DFT results

In2BiTe [R-3m] / r²SCAN / formation enthalpy -0.18 eV atom⁻¹
CrPt10W [No. 139] / PBEsol+DMFT / largest long-lived d-shell local moment in the paramagnetic state 1.172 μB / largest equal-time local magnetic moment of any d shell 2.311 μB / quasiparticle mass renormalization 1.258
AlCuSSe [No. 9] / rev-vdW-DF2 / theoretical band gap 1.34 eV
AlNbO4 [No. 13], +2% isotropic strain within the (100) plane / LDA / total energy per atom referenced to zero strain 5.603 meV atom⁻¹ / average in-plane stress (σxx + σyy)/2 (tensile > 0) 4.997 GPa
Mo3N4Zr3 [No. 155] / PET-OMAD-S (machine-learned potential) / elastic tensor component C44 117.5 GPa / Hill-averaged Poisson ratio 0.299 / longitudinal wave velocity of the polycrystalline aggregate 6.850 km/s / isotropic aggregate VS 3.670 km/s / Debye temperature ΘD from the average sound velocity 526.9 K
C5Si4Ti [No. 82] / PET-OMAD-S (machine-learned potential) / min. optical phonon freq. at Γ (imag. as negative) 275.0 1/cm
TaRuRhNi [Pmmm] / GGA-PBEsol / room-temperature resistivity 14.8 uOhm cm
Ti5Ge [Cmmm] / GGA-PBEsol / cell volume per atom 15.9 Å³/atom
AgAlSTe [No. 24] / GGA-PBEsol / CBM effective mass 0.17 m_e
ordered Mg0.25Cd0.75S0.25Se0.75 [No. 160], +1% isotropic strain within the (0001) plane / PET-OMat-S (machine-learned potential) / total energy per atom referenced to zero strain 1.487 meV atom⁻¹ / average in-plane stress (σxx + σyy)/2 (tensile > 0) 0.824 GPa
AgGaSe2 [No. 166], in the AgInSe2 lattice / r²SCAN / min. optical phonon freq. at Γ (imag. as negative) -38.01 1/cm
CoRu5Ta2 [No. 139] / PET-OMat-S (machine-learned potential) / cell volume per atom 14.4 Å³/atom
ordered BeZn2STe0.5Se1.5 [No. 5] / GGA-PBEsol / cell volume per atom 20.2 Å³/atom
HfMgNa2Te4 [No. 10] / SCAN+rVV10 (remark: doubtful: it includes the strain energy of another functional's geometry) / formation enthalpy -0.97 eV atom⁻¹
cubic spinel O4SiZn2 / GGA-PBEsol / cell volume per atom 9.7 Å³/atom; vs experimental value: O4SiZn2 (R-3): volume 12.46 Å³/atom (diffraction)
ordered HfS0.75Se0.5Te0.75 [No. 156] / rVV10 / formation enthalpy -1.03 eV atom⁻¹
Al4BGaP6 [No. 8] / GGA-PBEsol (remark: doubtful) / static εr 11.5
ZrTaSi2O7 [C2] / MS1 (remark: doubtful: a missing or small moment may come from starting with too little spin, or none) / DOS near EF (about ±0.4 eV) 0.252 states/eV per atom
ordered In0.2Al0.8Sb0.8As0.2 [No. 160] / r²SCAN / theoretical band gap 0.25 eV
BaPt3 [No. 166] / HSEsol / theoretical band gap 0.00 eV
Ba2SF2 [P-3m1] / vdW-DF-C09 / B0 56 GPa
AgZn3InS5 [P1], at 3 GPa / r²SCAN (remark: without LO-TO splitting) / ω_max(Γ) 364 1/cm
InAlWO6 [P-31c], +3% biaxial strain in the (0001) plane, other dimensions held / r²SCAN / total energy per atom referenced to zero strain 29.31 meV atom⁻¹ / average in-plane stress (σxx + σyy)/2 (tensile > 0) 13.36 GPa
B2 AlNi [No. 221], +2% [110] uniaxial strain / LDA / min. optical phonon freq. at Γ (imag. as negative) 288.4 1/cm